Computed values

Formula & Space group & System & Functional & Result & measured \\
\hline
ordered In0.4Ga0.4Al0.2As & Imm2 & - & r²SCAN+D3(BJ)-ATM & calculated minimum vertical band gap 0.843 eV & - \\
Na2KSb & R3m & - & r2SCAN & calculated minimum vertical band gap 0.619 eV & Na2KSb (cubic, Fm-3m): band gap 1.0 eV (p-type photocathode) \\
HfZrGe2O8 & Cm & at 5 GPa & r²SCANh+SOC & calculated minimum vertical band gap 5.646 eV & - \\
LuBS3 & C2/m & - & optB88-vdW & calculated minimum vertical band gap 1.779 eV & - \\
ordered Cd0.5Hg0.5S & P3m1 & (0001)-plane biaxial strain: +2.4%, cell clamped out of plane & HSE06@PBE & calculated minimum vertical band gap 1.056 eV & - \\
Ba3ZrSn2O9 & P-3m1 & - & optB88-vdW & calculated minimum vertical band gap 2.822 eV & - \\
BaZrAsPO8 & Cm & -2.4% biaxial strain in the (001) plane, other dimensions held & HSE06 & calculated minimum vertical band gap 6.082 eV & - \\
TlScF6 & R-3 & - & vdW-DF2 & calculated minimum vertical band gap 3.152 eV & - \\
ScPSe3 & P2_1/m & - & HSE06 & calculated minimum vertical band gap 0.834 eV & - \\
Mg3NBi & Pm-3m & - & HSE06 & calculated minimum vertical band gap 1.445 eV & - \\
Cu2BeSiS4 & I-42m & - & HSE06 & calculated minimum vertical band gap 2.937 eV & - \\
cadmium sulfide & R3m & - & DSH & calculated minimum vertical band gap 2.543 eV & CdS (greenockite, P63mc): band gap 2.4 eV \\
Cd3Ca2Se4Te & Cm & +1.5% uniaxial deformation along [100] & CAM-B3LYP & calculated minimum vertical band gap 4.366 eV & - \\
Cu2InScO4 & P2/m & - & HLE17 & calculated minimum vertical band gap 1.951 eV & - \\
Zn2MgS2Te & Imm2 & - & PBEsol & calculated minimum vertical band gap 1.219 eV & - \\
Hg3Mg3S4Te2 & P3m1 & - & HISS & calculated minimum vertical band gap 0.865 eV; hole effective mass (harmonic mean over directions) 0.456 m₀ & - \\
NbSrNO2 & I4cm & +1% [110] uniaxial strain, lateral dimensions fixed & HSE06 & calculated minimum vertical band gap 2.913 eV; strain energy 1.163 meV atom⁻¹; σ (uniaxial, tension positive) 2.805 GPa & unstrained NbSrNO2 (perovskite, I4/mcm): band gap 1.8 eV (powder, UV-vis diffuse reflectance spectroscopy) \\
rock salt aluminum nitride & - & - & GW (G₀W₀@HSE06) & calculated minimum vertical band gap 8.238 eV & AlN (F-43m): smallest direct gap 5.93 eV (film, spectroscopic ellipsometry) \\
Mg2CdSn2Te5 & R3m & - & HISS & calculated minimum vertical band gap 1.064 eV; hole effective mass (harmonic mean over directions) 0.822 m₀ & - \\
W2YNaO8 & I-4 & fixed NaBiW2O8 cell & LDA & calculated minimum vertical band gap 3.877 eV & - \\
ordered PbSe0.25Te0.75 & P4/mmm & biaxial ε∥ = +1.5%, (110) plane & HSE06 & calculated minimum vertical band gap 0.810 eV; strain energy 5.358 meV atom⁻¹; average in-plane stress (tensile positive) 1.643 GPa & - \\
orthorhombic strontium zirconate & Pnma & - & r²SCAN+D3(BJ) & calculated minimum vertical band gap 4.331 eV & - \\
BiGaMg2O6 & R3 & (10-10)-plane biaxial strain: -4.5%, cell clamped out of plane & HSE06 & calculated minimum vertical band gap 3.522 eV; strain energy 60.40 meV atom⁻¹; average in-plane stress (tensile positive) -21.29 GPa & - \\
BiLi4RbCsSb & Pmm2 & - & GW (G₀W₀@HSE06) & calculated minimum vertical band gap 1.506 eV & - \\
germanium ditelluride & Fdd2 & biaxial ε∥ = +1.5%, (001) plane & r2SCAN & calculated minimum vertical band gap 1.028 eV & - \\
Li2AgPS4 & I-42m & - & PBEsol+D3(BJ) & calculated minimum vertical band gap 2.463 eV & - \\
Mg2PbSrO2S2 & P3m1 & - & HSE03 & calculated minimum vertical band gap 3.827 eV & - \\
K2SeSO5 & P1 & - & LDA & calculated minimum vertical band gap 3.951 eV & - \\
dehydroxylated pyrophyllite (Al2Si4O11) & P-1 & biaxial ε∥ = +0.75%, (001) plane & GLLB-SC & calculated minimum vertical band gap 8.407 eV & - \\
chalcopyrite CuAlSe2 & I-42d & +1.5% uniaxial strain along [110] & LC-ωPBE & calculated minimum vertical band gap 7.142 eV; strain energy 1.312 meV atom⁻¹; σ (uniaxial, tension positive) 1.318 GPa & unstrained CuAlSe2 (chalcopyrite, I-42d): band gap 2.65 eV (110 K) \\
BiZnCsF6 & P312 & - & HISS & calculated minimum vertical band gap 6.736 eV; G_Hill 7.04 GPa; Hill-averaged Young's modulus 19.42 GPa; single-crystal elastic constant C11 50.99 GPa; single-crystal elastic constant C12 41.42 GPa; single-crystal elastic constant C13 15.44 GPa & - \\
Mg2CdZnSe4 & P-4m2 & +2% biaxial strain in the (110) plane, other dimensions held & PBEsol & calculated minimum vertical band gap 1.384 eV & - \\